Computed values

Y2ScAg2 (P4/mbm) by DFT (r2SCAN) → average volume per atom 24.9 A^3/atom
Mg2IrPt9 (P4/mmm, no. 123) by DFT (r2SCAN) → average volume per atom 15.1 A^3/atom
Mg3Ag6Al2 (P-1, no. 2) by DFT (r2SCAN) → average volume per atom 17.7 A^3/atom
Mg2Ti3VS8 (Cm, no. 8) by DFT (r2SCAN) → average volume per atom 19.6 A^3/atom
Ag2TiTe3O12 (C2/m, no. 12) by DFT (r2SCAN) → average volume per atom 14.4 A^3/atom
Sc2GaSi2 (P4/mbm, no. 127) by DFT (r2SCAN) → average volume per atom 17.3 A^3/atom
ScCuAl4 (Cmcm) by DFT (r2SCAN) → average volume per atom 16.4 A^3/atom
InPuBr4 (C2/c, no. 15) by r2SCAN+rVV10 → average volume per atom 35.5 A^3/atom
Ca2PdIn8 (P4/mmm, no. 123) by DFT (r2SCAN) → average volume per atom 24.4 A^3/atom
Ba2Pt3Zn (Pmm2, no. 25) by DFT (r2SCAN) → average volume per atom 26.1 A^3/atom
Rb3Mo2Br9 (P63/mmc, no. 194) by r2SCAN+U+rVV10 → average volume per atom 31.9 A^3/atom [observed: volume 31.38 Å³/atom (diffraction)]
NaPbFeO4 (Pmc21) by r2SCAN+U → average volume per atom 12.0 A^3/atom
NaCaAlH6 (F-43m, no. 216) by DFT (r2SCAN) → average volume per atom 10.1 A^3/atom
MnZnB (Cmcm, no. 63) by DFT (r2SCAN) → average volume per atom 10.6 A^3/atom
neodymium iron garnet (Nd3Fe5O12) by r2SCAN+U → average volume per atom 12.6 A^3/atom [observed: volume 12.54 Å³/atom (298 K, diffraction)]
LaIrZn (Pnma, no. 62) by DFT (r2SCAN) → average volume per atom 20.7 A^3/atom